DFT results

revPBE+D3(BJ) run on AgBr (Fm-3m), on the lattice of AgCl finished: hole effective mass (harmonic mean over directions) = 0.452 mₑ; vs measured: unstrained AgBr (Fm-3m): hole mass 0.79 m_e (single crystal, polaron mass; one of two values from band anisotropy, cyclotron resonance)
PET-OMAD-S (machine-learned potential) run on Co4GeSi3 (R3) finished: cell volume per atom = 10.9 Å^3/atom
HSE06@PBE run on LaLuO3 (P3m1) finished: computed lowest direct bandgap = 6.300 eV; vs measured: LaLuO3 (Pnma): optical gap 5.6 eV (at an unstated temperature, on a single crystal)
PBEsol run on MoTiN2 (Pmm2), under biaxial strain of -1% in the (100) plane finished: first-shell N bond distance (max.) = 2.145 angstrom, perpendicular strain ε⊥ along the (100) normal = 0.361 %
r2SCAN run on TiWGe (P-62m), +1% biaxial strain in the (11-20) plane finished: average DOS within approximately ±0.2 eV of the Fermi level = 0.782 states/eV per atom, elastic strain energy = 2.108 meV per atom, mean in-plane stress σ∥ (positive = tensile) = 2.047 GPa
revPBE run on Mn2SeTe (P-6m2) (remark: doubtful: so small a gap may close between the k-points) finished: computed E_gap = 0.07 eV; vs measured: Mn2SeTe (alloy, P63mc): band gap 2.7 eV (film, UV-visible optical transmission)
HSE06 run on In6PAs5 (Cm) finished: computed lowest direct bandgap = 0.511 eV
PET-OMat-S (machine-learned potential) run on cubic lanthanum aluminate, under biaxial strain of +1% in the (111) plane finished: lowest zone-center optical phonon frequency (negative if imaginary) = 117.4 cm-1
PET-OMat-S (machine-learned potential) run on AgAu2N (P4/mmm) (remark: without LO-TO splitting) finished: maximum zone-center phonon frequency (no LO-TO splitting) = 472 cm-1
PBE run on AlInSb2 (P-4m2), +2.4% uniaxial deformation along [001], cell otherwise fixed (remark: doubtful: the gap is so narrow that the bands may be crossed or inverted) finished: computed E_gap = 0.06 eV
SevenNet-l3i5 (machine-learned potential) run on CaCO3 (Pnma) finished: cell volume per atom = 12.9 Å^3/atom; vs measured: volume 11.35 Å³/atom (diffraction)
r2SCAN run on BaPbTi2O6 (P4/mmm) (remark: doubtful) finished: hole effective mass (harmonic mean over directions) = 1.106 mₑ
GW (G0W0@PBE) run on ilmenite-type lithium metaarsenate, under biaxial strain of -0.8% in the (0001) plane finished: computed lowest direct bandgap = 6.556 eV
WC run on Ni2PdPtSi4 (Pm), under biaxial strain of +2% in the (010) plane finished: average DOS within approximately ±0.2 eV of the Fermi level = 0.335 states/eV per atom
r2SCAN run on MnAuBa4O6 (Cmcm) finished: maximum site-projected spin moment = 3.940 μB
PBE run on NbTi5 (Pmm2), under biaxial strain of -1% in the (001) plane finished: cell volume per atom = 17.2 Å^3/atom
r2SCAN run on Sr3In3Si2TaO14 (P321) (remark: doubtful: the cell is unstable against strain in DFT) finished: bulk modulus = 96 GPa
PBE run on IrPt3Ge2Si2 (Pm), +1% biaxial strain in the (001) plane finished: lattice parameter a = 5.666 angstrom, unit-cell parameter b = 3.707 angstrom, c-axis length = 6.101 angstrom, ρ = 12.69 g/cm³, nearest-neighbor distance averaged over all atoms = 2.450 angstrom, shortest bond length from Pt to its first coordination sphere = 2.397 angstrom
HSE06 run on Ga4Te2SeS, freestanding sheet (remark: doubtful: differences from other cells or methods may come from unequal k-meshes, smearings or other settings) finished: computed lowest direct bandgap = 2.403 eV
LDA run on V6CoNi (Pm-3) finished: cell volume per atom = 11.9 Å^3/atom
PBEsol run on NbCrCSi (R3m) finished: cell volume per atom = 12.2 Å^3/atom
LDA run on Sn2PbAu2Mg (R3m) finished: formation energy per atom = -0.21 eV/atom
r2SCAN run on ScSbSe3 (R3m), 8 GPa finished: lattice parameter a = 3.773 angstrom, c-axis length = 27.05 angstrom, ρ = 6.030 g/cm³, nearest-neighbor distance averaged over all atoms = 2.631 angstrom, average nearest-neighbor distance at the 6-coordinate Sc site = 2.774 angstrom
SevenNet-0 (machine-learned potential) run on In5P2As2Sb (R3m) finished: cell volume per atom = 29.6 Å^3/atom
PBE run on NiMnAl2 (P4/mmm), under biaxial strain of -4.5% in the (100) plane finished: average DOS within approximately ±0.2 eV of the Fermi level = 0.516 states/eV per atom, average electron speed at the Fermi level = 4.075 10⁵ m/s, spin polarization P close to the Fermi level = -18.80 %, maximum site-projected spin moment = 2.098 μB, elastic strain energy = 40.34 meV per atom, mean in-plane stress σ∥ (positive = tensile) = -10.65 GPa
r²SCAN+D3(BJ) run on BiLiNF (R3m) finished: hole effective mass (harmonic mean over directions) = 1.378 mₑ
PBEsol run on TaWMo3P5 (P3m1), -2.4% biaxial strain in the (10-10) plane, other dimensions held finished: average DOS within approximately ±0.2 eV of the Fermi level = 0.378 states/eV per atom, elastic strain energy = 33.92 meV per atom, mean in-plane stress σ∥ (positive = tensile) = -16.27 GPa
MACE-MPA-0 (machine-learned potential) run on AlGa2As3 (I-4m2) (remark: without LO-TO splitting) finished: maximum zone-center phonon frequency (no LO-TO splitting) = 337 cm-1
PBE0@PBE run on wurtzite zinc sulfide, under +1.2% shear between [11-20] and [1-100] finished: computed lowest direct bandgap = 3.931 eV; vs measured: unstrained ZnS (P63mc): band gap 3.87 eV
PBEsol run on GeSi2 (Imma), 1.5 GPa (remark: without LO-TO splitting) finished: maximum zone-center phonon frequency (no LO-TO splitting) = 505 cm-1
PBEsol run on wurtzite zinc selenide (P6_3mc) finished: lowest zone-center optical phonon frequency (negative if imaginary) = 54.55 cm-1
WC run on titanium orthosilicate (TiSiO4) (F-43m), 2 GPa finished: cell volume per atom = 20.2 Å^3/atom